Formula & Symmetry & Functional & Shear modulus [GPa] & Modulus of elasticity [GPa] & experimental value \\
\hline
HfCaTeO₆ & P312, no. 149 & DFT-r2SCAN & 52 & 134 & - \\
Ti₃Sr₂O₈ & Cmm2, no. 35 & DFT-r2SCAN & 86 & 215 & - \\
SnBi3 & Im-3m & r²SCAN+rVV10 & 24 & 62 & - \\
Cd₅P₂I₄ & C222, no. 21 & r²SCAN+rVV10 & 11 & 30 & - \\
Rh₃B₂ & R3̄c, no. 167 & DFT-r2SCAN & 48 & 134 & - \\
NbO₂ & C2/m, no. 12 & r²SCAN+rVV10 & 106 & 273 & NbO2 (tetragonal, I41/a): shear modulus 97.7 GPa (298 K, Hill average from single-crystal constants, ultrasonic pulse) \\
AuCu3-type Sn₃La & - & r²SCAN+rVV10 & 27 & 71 & Young's modulus 64 GPa (nanoindentation) \\
TiFe₂O₅ & Cc, no. 9 & r²SCAN+U & 88 & 230 & - \\
CaB₃C & P4/mbm, no. 127 & DFT-r2SCAN & 148 & 352 & - \\
Sn₂TlCsS₃ & C2, no. 5 & r²SCAN+rVV10 & 10 & 25 & - \\
Ga₃InY₂O₉ & P6₃cm, no. 185 & DFT-r2SCAN & 75 & 199 & - \\
Ga₁₃Sb₈P₅ & I4̄, no. 82 & DFT-r2SCAN & 42 & 103 & - \\